Calculated properties

NbW3S8 [P-6m2], at 1 GPa; PBE+D3(BJ); lattice constant a 3.179 Å; lattice constant c 23.80 Å; density 7.184 g/cm³; mean distance to the nearest neighbour 2.417 Å; shortest distance from W to its first shell of neighbours 2.410 Å; longest distance from W to its first shell of neighbours 2.410 Å
Ga2NAs [R3m]; GGA-PBE; lattice constant a 3.633 Å; lattice constant c 18.25 Å; density 5.454 g/cm³; mean distance to the nearest neighbour 2.116 Å; shortest distance from As to its first shell of neighbours 2.368 Å; longest distance from As to its first shell of neighbours 2.485 Å
paraelectric LiTaO₃, +4.5% biaxial strain in the (0001) plane; r²SCAN; lattice constant a 5.420 Å; lattice constant c 13.30 Å; density 6.946 g/cm³; mean distance to the nearest neighbour 2.028 Å; shortest distance from Ta to its first shell of neighbours 2.001 Å; longest distance from Ta to its first shell of neighbours 2.001 Å [experiment: unstrained LiTaO3 (trigonal, R-3c): a = 5.22, c = 13.763 Å; unstrained LiTaO3 (trigonal, R3c): density 7.45 g/cm³ (single crystal, 298 K)]
ordered Zr₀.₅Ti₀.₅Si [#26]; GGA-PBEsol; lattice constant a 3.698 Å; lattice constant b 5.136 Å; lattice constant c 6.737 Å; density 5.067 g/cm³; mean distance to the nearest neighbour 2.527 Å
CuGaAl [#69], +1.5% biaxial strain in the (001) plane; GGA-PBEsol; lattice constant a 4.944 Å; lattice constant b 8.626 Å; lattice constant c 8.412 Å; density 5.934 g/cm³; mean distance to the nearest neighbour 2.546 Å; shortest distance from Ga to its first shell of neighbours 2.606 Å
Fe5CoNi2B8 [Pm], -1% uniaxial strain along [100]; GGA-PBEsol; lattice constant a 5.185 Å; lattice constant b 3.004 Å; lattice constant c 7.872 Å; density 7.341 g/cm³; mean distance to the nearest neighbour 1.950 Å; shortest distance from Co to its first shell of neighbours 2.087 Å
TiFeO3 [R3c], +1.5% biaxial strain in the (0001) plane; GGA-PBEsol; lattice constant a 5.114 Å; lattice constant c 13.58 Å; density 4.916 g/cm³; mean distance to the nearest neighbour 1.929 Å; shortest distance from Fe to its first shell of neighbours 2.032 Å; longest distance from Fe to its first shell of neighbours 2.137 Å [experiment: unstrained TiFeO3 (R3c): a = 5.123, c = 13.76 Å (powder diffraction); unstrained TiFeO3 (wangdaodeite (LiNbO3 type), R3c): density 4.9 g/cm³]
Tb2EuZn11 [Immm]; PBE+U; lattice constant a 4.451 Å; lattice constant b 8.836 Å; lattice constant c 13.25 Å
NbAs [#109], -2% biaxial strain in the (001) plane; GGA-PBEsol; lattice constant a 3.370 Å; lattice constant c 11.85 Å; density 8.282 g/cm³; mean distance to the nearest neighbour 2.582 Å; shortest distance from As to its first shell of neighbours 2.582 Å; longest distance from As to its first shell of neighbours 2.591 Å [experiment: unstrained NbAs (I41md): a = 3.452, c = 11.68 Å (diffraction); unstrained NbAs (tetragonal, I41md): density 7.93 g/cm³]
TlCuMnO₂ [#62]; PBE+U; lattice constant a 8.178 Å; lattice constant b 3.173 Å; lattice constant c 12.98 Å
Ni2Ag3Cu2Ga [Pmmm], -1% biaxial strain in the (001) plane; GGA-PBE; lattice constant a 3.782 Å; lattice constant b 4.008 Å; lattice constant c 7.437 Å; density 9.395 g/cm³; mean distance to the nearest neighbour 2.627 Å; shortest distance from Cu to its first shell of neighbours 2.638 Å
Gd₂Pt₃Ga₁₀ [#127]; PBE+U; lattice constant a 8.979 Å; lattice constant c 6.807 Å
Bi₃Fe₂NiO₉ [#12]; PBE+U; lattice constant a 17.80 Å; lattice constant b 7.891 Å; lattice constant c 5.646 Å; β of the conventional cell 107.6 °
HfSSe [P2/m], +0.75% biaxial strain in the (100) plane; PBE+D3(BJ); lattice constant a 5.925 Å; lattice constant b 3.689 Å; lattice constant c 6.375 Å; density 6.902 g/cm³; mean distance to the nearest neighbour 2.590 Å; shortest distance from S to its first shell of neighbours 2.550 Å
W2Se3Te, sheet; GGA-PBE; lattice constant a 3.380 Å; lattice constant b 5.841 Å; mean distance to the nearest neighbour 2.580 Å; height between the outermost atoms 3.571 Å
Pt₅InP [#123], +0.5% biaxial strain in the (110) plane; GGA-PBE; lattice constant a 3.998 Å; lattice constant c 7.112 Å; density 16.38 g/cm³; mean distance to the nearest neighbour 2.561 Å; shortest distance from In to its first shell of neighbours 2.815 Å; longest distance from In to its first shell of neighbours 2.916 Å [experiment: unstrained Pt5InP (P4/mmm): a = 3.95, c = 6.981 Å (powder, Rietveld refinement)]
As₃Sb [#6], at 2 GPa; GGA-PBEsol; lattice constant a 4.078 Å; lattice constant b 3.893 Å; lattice constant c 5.664 Å; density 6.412 g/cm³; mean distance to the nearest neighbour 2.571 Å; shortest distance from As to its first shell of neighbours 2.515 Å
RuPdNi2Ge4 [Pm], +1.5% biaxial strain in the (100) plane; GGA-PBE; lattice constant a 5.638 Å; lattice constant b 3.330 Å; lattice constant c 6.401 Å; density 8.502 g/cm³; mean distance to the nearest neighbour 2.439 Å; shortest distance from Ru to its first shell of neighbours 2.395 Å
Ga2CS [P3m1]; GGA-PBEsol (remark: doubtful); lattice constant a 3.463 Å; mean distance to the nearest neighbour 2.062 Å
EuZnSi [#71], -0.8% biaxial strain in the (100) plane; GGA-PBEsol; lattice constant a 4.195 Å; lattice constant b 7.228 Å; lattice constant c 8.037 Å; density 6.689 g/cm³; mean distance to the nearest neighbour 2.634 Å; shortest distance from Eu to its first shell of neighbours 3.124 Å
Ge₅Si₆ [#15], at 6 GPa; GGA-PBEsol; lattice constant a 8.767 Å; lattice constant b 7.333 Å; lattice constant c 11.32 Å; density 4.867 g/cm³; mean distance to the nearest neighbour 2.445 Å; mean distance from the Ge site to its first shell of neighbours 2.723 Å
Bi₂Sb₂Se₃Te₃ [#12]; GGA-PBEsol; lattice constant a 19.93 Å; lattice constant b 4.194 Å; lattice constant c 7.229 Å; density 7.091 g/cm³; mean distance to the nearest neighbour 2.885 Å; β of the conventional cell 96.64 °
ZrRuSi [P-62m]; GGA-PBEsol; lattice constant a 6.646 Å; lattice constant c 3.668 Å; density 7.824 g/cm³; mean distance to the nearest neighbour 2.563 Å; shortest distance from Zr to its first shell of neighbours 2.714 Å; longest distance from Zr to its first shell of neighbours 3.020 Å [experiment: a = 6.684, c = 3.672 Å]
ScNbO₄ [#115], at 9 GPa; GGA-PBEsol; lattice constant a 3.444 Å; lattice constant c 5.045 Å; density 5.601 g/cm³; mean distance to the nearest neighbour 1.997 Å; shortest distance from O to its first shell of neighbours 1.964 Å; longest distance from O to its first shell of neighbours 2.030 Å
monoclinic NaOH [#11], -1.6% uniaxial strain along [001]; GGA-PBE; lattice constant a 3.439 Å; lattice constant b 3.425 Å; lattice constant c 5.871 Å; density 1.999 g/cm³; mean distance to the nearest neighbour 1.423 Å; shortest distance from O to its first shell of neighbours 0.973 Å [experiment: unstrained NaOH (Cmcm): density 2.03 g/cm³]
In2PAs [P-4m2]; GGA-PBEsol; lattice constant a 4.232 Å; lattice constant c 5.980 Å; density 5.203 g/cm³; mean distance to the nearest neighbour 2.577 Å; shortest distance from As to its first shell of neighbours 2.620 Å; longest distance from As to its first shell of neighbours 2.620 Å
rhombohedral LaGaO3 [R-3c], -0.75% uniaxial strain along [0001]; GGA-PBE; lattice constant a 5.605 Å; lattice constant c 13.36 Å; density 7.035 g/cm³; mean distance to the nearest neighbour 2.084 Å; shortest distance from La to its first shell of neighbours 2.414 Å; longest distance from La to its first shell of neighbours 2.414 Å [experiment: unstrained LaGaO3 (R-3c): a = 5.543, c = 13.433 Å (diffraction); unstrained LaGaO3 (perovskite, Pnma): density 7.208 g/cm³ (from unit-cell volume)]
Cs₂MoNaF₆ [#225], -2.4% biaxial strain in the (111) plane; GGA-PBE; lattice constant a 8.911 Å; density 4.687 g/cm³; mean distance to the nearest neighbour 2.314 Å; shortest distance from Mo to its first shell of neighbours 2.078 Å; longest distance from Mo to its first shell of neighbours 2.078 Å; strain normal to the (111) plane 1.808 %
CsFePO₄ [#33]; PBE+U; lattice constant a 9.532 Å; lattice constant b 9.525 Å; lattice constant c 5.570 Å
SnS, 2D form, +0.8% uniaxial strain along a shortest lattice vector; GGA-PBEsol; lattice constant a 4.072 Å; lattice constant b 4.076 Å; mean distance to the nearest neighbour 2.556 Å; height between the outermost atoms 2.824 Å; shortest distance from S to its first shell of neighbours 2.556 Å; longest distance from S to its first shell of neighbours 2.789 Å
InScO₃ [#194]; GGA-PBEsol; lattice constant a 3.431 Å; lattice constant c 12.54 Å; density 5.399 g/cm³; mean distance to the nearest neighbour 2.082 Å
Na₂TaNbO₆ [#146], -1% biaxial strain in the (0001) plane; r²SCAN; lattice constant a 5.426 Å; lattice constant c 13.80 Å; density 5.886 g/cm³; mean distance to the nearest neighbour 1.995 Å; shortest distance from Na to its first shell of neighbours 2.339 Å; longest distance from Na to its first shell of neighbours 2.528 Å